Calculated properties

fergusonite LuTaO4 (space group C2/c), -1.6% (001) biaxial strain / PBEsol / lowest optical phonon at the zone centre (negative if imaginary): 110.1 cm⁻¹ / mean electronic relative permittivity: 4.873 / long-wavelength refractive index (mean over directions): 2.208; vs measured: unstrained LuTaO4 (M'-type fergusonite, P2/a, P2/c): electronic permittivity 4.18 (ceramic, 300 K, infrared reflectivity fit)